* MnBr₂ (manganese(II) bromide) [Pnnm, no. 58]: r2SCAN+U+rVV10 volume 26 Å³/atom
* MgGeI₄ [P2₁/m, no. 11]: r2SCAN+rVV10 volume 35 Å³/atom
* BaMgSnS₄ [I222, no. 23]: r2SCAN+rVV10 volume 27 Å³/atom
* TlZnMoO₄(OH) [Pnma, no. 62]: r2SCAN+rVV10 volume 13 Å³/atom
* BaPtAlSi₂ [I4mm, no. 107]: r²SCAN volume 21 Å³/atom
* SrCu₂As₄ [I4/mmm, no. 139]: r²SCAN volume 22 Å³/atom
* TlPbLaCl₆ [P-6, no. 174]: r2SCAN+rVV10 volume 26 Å³/atom
* HfTa15O35 [P1]: r²SCAN volume 13 Å³/atom
* WAs₂Te₂ [P3m1, no. 156]: r2SCAN+rVV10 volume 26 Å³/atom
* cubic barium disilicide: r²SCAN volume 26 Å³/atom; vs expt.: BaSi2 (P-3m1): volume = 25.20 Å³/atom (diffraction)
* AgS [P-6m2, no. 187]: r²SCAN volume 22 Å³/atom
* Nb₅B₃C [Cmcm, no. 63]: r²SCAN volume 12 Å³/atom